First-principles data

Task: estimate the LDA result for GeSi5N8 (Pm) (-0.75% biaxial strain in the (100) plane).
Answer: volume 10.5 Å³/atom

Task: estimate the GLLB-SC result for SnGeO<sub>2</sub> (P4/nmm) (+1% uniaxial strain along [110]).
Answer: theoretical smallest direct gap 2.906 eV

Q: What does PBEsol give for ScAlO<sub>3</sub> (R3) (R3 order with 50% unlike pairs)?
A: The density is 3.969 g/cm³, the mean distance to the nearest neighbour is 1.932 Å, the lattice constant a is 5.053 Å and the lattice constant c is 27.23 Å.
When ScAlO3 (perovskite, Pnma) is measured, the density is 4.28 g/cm³.

Q: What does PBE give for CsCl-type LiPd (Pm-3m)?
A: The volume is 13.5 Å³/atom.
Experiment gives it a volume of 13.19 Å³/atom (diffraction).

Q: What does PBE give for GdScTe<sub>2</sub> (R-3m) (remark: doubtful)?
A: The density of states within about 0.2 eV of the Fermi level is 1.010 states/eV per atom and the spin polarisation near the Fermi level is -44.23 %.

Q: What does PBEsol give for a 2D sheet of SnGePCl (+2.25% biaxial strain in its plane) (remark: doubtful)?
A: The hole mass (harmonic mean over directions) is 0.381 m_e.

Task: estimate the PBE result for K<sub>2</sub>MnPI (Ima2) (spins ferromagnetic).
Answer: volume 34.5 Å³/atom

Q: What does PBE give for LiTaO<sub>3</sub> (Cmcm)?
A: The energy of formation is -2.58 eV/atom.
In experiments on LiTaO3 (hexagonal, R3c), the formation enthalpy is -1419.2 kJ/mol (298 K).

Task: estimate the r2SCAN result for LuYAl2O6 (P4/mmm).
Answer: theoretical smallest direct gap 4.180 eV

Task: estimate the PBE result for BaSrTi<sub>2</sub>O<sub>6</sub> (Fm-3m) (+1.5% biaxial strain in the (110) plane, other dimensions held).
Answer: energy relative to the unstrained cell 6.498 meV/atom and mean in-plane stress, positive in tension 5.610 GPa

Q: What does PBE+U give for La<sub>3</sub>CrO<sub>6</sub> (Cmc2<sub>1</sub>)?
A: The largest spin moment on one atom is 2.850 μB.

Task: estimate the PBE result for antiperovskite Sc3InN (Pm-3m).
Answer: density of states within about 0.2 eV of the Fermi level 0.491 states/eV per atom

Task: estimate the LDA result for CdHg<sub>4</sub>S<sub>5</sub> (I-4m2) (+1.5% uniaxial strain along [110]).
Answer: theoretical band gap 0.00 eV

Task: estimate the PET-OMat-S (machine-learned potential) result for InGaAlSb<sub>3</sub> (P3m1).
Answer: shear modulus (Hill average) 22.18 GPa, Young's modulus (Hill average) 56.64 GPa, elastic constant C11 74.92 GPa, elastic constant C12 27.45 GPa, elastic constant C13 23.22 GPa and elastic constant C33 83.26 GPa

Task: estimate the GW (G₀W₀@PBE) result for SrTiO<sub>3</sub> (P4/mbm).
Answer: theoretical band gap 3.30 eV
Experimentally, SrTiO3 (cubic perovskite, Pm-3m) has a band gap of 3.2 eV.

Q: What does PBE give for CrB-type YSi (-2.4% biaxial strain in the (100) plane)?
A: The longest distance from Si to its first shell of neighbours is 2.454 Å and the strain normal to the (100) plane is 1.594 %.

Q: What does PBE give for Pb<sub>3</sub>Sn<sub>2</sub>S<sub>2</sub>Se<sub>3</sub> (R3m)?
A: The theoretical band gap is 0.30 eV.

Q: What does PBE give for InGa<sub>3</sub>P<sub>4</sub> (P3m1)?
A: The volume is 22.2 Å³/atom.

Task: estimate the LDA result for Zr<sub>2</sub>W<sub>2</sub>C<sub>3</sub> (R3m).
Answer: theoretical band gap 0.00 eV

Q: What does PBE give for TlPbI3 (Pm-3m)?
A: The hole mass (harmonic mean over directions) is 0.142 m_e.

Task: estimate the PBE0 result for InAlPAs (Pmm2) (+1.5% shear strain between [100] and [001]).
Answer: theoretical band gap 2.50 eV

Task: estimate the PBEsol result for Mn<sub>6</sub>GaGe (P4/mmm).
Answer: density of states within about 0.2 eV of the Fermi level 1.224 states/eV per atom, spin polarisation near the Fermi level 32.97 % and largest spin moment on one atom 1.929 μB

Task: estimate the r2SCANh result for HfSiO4 (R-3m) (at 8 GPa).
Answer: theoretical smallest direct gap 4.769 eV

Q: What does GLLB-SC give for CdZn3S2Se2 (P3m1) (-1.2% biaxial strain in the (0001) plane)?
A: The mean electron mass is 0.14 m_e.

Task: estimate the PBE result for Ni<sub>6</sub>GaBi (Pmm2).
Answer: density of states within about 0.2 eV of the Fermi level 0.808 states/eV per atom

Task: estimate the PBEsol result for defect chalcopyrite ZnGa<sub>2</sub>Se<sub>4</sub> (remark: without LO-TO splitting).
Answer: top optical phonon 254 cm-1
As measured, ZnGa2Se4 (I-4) has a highest zone-centre phonon of 259 cm⁻¹ (room-temperature Raman).

Q: What does PBEsol give for CsCl-type LiAg (+1% uniaxial strain along [110]) (remark: without LO-TO splitting)?
A: The top optical phonon is 343 cm-1.

Task: estimate the PBE result for CuIn (R-3m).
Answer: volume 18.5 Å³/atom

Task: estimate the optB88-vdW result for ZrPtNi<sub>2</sub>Si<sub>4</sub> (Pm) (+4.5% shear strain between [010] and [001]).
Answer: density of states within about 0.2 eV of the Fermi level 0.392 states/eV per atom

Task: estimate the PBEsol result for HfGeSi4N8 (Pm) (+0.75% uniaxial strain along [010]).
Answer: energy relative to the unstrained cell 0.752 meV/atom and uniaxial stress, positive in tension 2.851 GPa

Q: What does rev-vdW-DF2 give for W3VS5Se3 (P3m1) (+3% biaxial strain in the (0001) plane)?
A: The net moment is 0.06 μB/atom.

Q: What does PBE give for ZnPbSeTe (P3m1)?
A: The density is 5.902 g/cm³, the mean distance to the nearest neighbour is 2.716 Å, the lattice constant a is 4.189 Å, the lattice constant c is 8.869 Å and the mean distance from the Pb site to its 4 nearest neighbours is 3.156 Å.